TiNbIn2 [P4/mmm] | GGA-PBEsol | DOS near EF (about ±0.2 eV) 0.556 states/eV per atom | avg. Fermi velocity vF 4.354 10⁵ m/s | Voigt–Reuss–Hill shear modulus 57.59 GPa | VRH-averaged elastic modulus E 150.0 GPa | elastic modulus C11 163.0 GPa | elastic modulus C12 123.4 GPa
LuGaB2O6 [R-3] | LDA | longitudinal acoustic velocity (polycrystalline average) 7.155 km/s | polycrystalline transverse sound velocity 3.776 km/s | elastic Debye temperature θD 590.3 K
Ga2Se2Te [R-3m] | r2SCAN+SOC (remark: doubtful: it includes the strain energy of another functional's geometry) | E_f -0.40 eV atom⁻¹
Ge2Te3Se [Cm] | rVV10 | average nearest-neighbor distance around Te (CN = 2) 2.679 Å
GaS [R-3m] | rev-vdW-DF2 (remark: without LO-TO splitting) | maximum zone-center phonon frequency (no LO-TO splitting) 354 cm^-1; vs lab value: GaS (3R rhombohedral R-3m): highest zone-centre phonon = 362 cm⁻¹ (film, Raman)
BiSbS2O2 [Cmcm] | MACE-MPA-0 (machine-learned potential) (remark: doubtful: the cell and its end members may not have kept one structure) | enthalpy of mixing ΔH_mix from the I4/mmm end members BiSO and SbSO -18.18 meV atom⁻¹
full-Heusler FeCo2In | HSE | atomic volume 14.2 Å³ per atom; vs lab value: volume = 11.67 Å³/atom (diffraction)
Sc2PN [P4/mmm] | r2SCAN+D3(BJ)-ATM (remark: doubtful: the cell and its end members may not have kept one structure) | enthalpy of mixing ΔH_mix from the Fm-3m end members ScN and ScP 435.0 meV atom⁻¹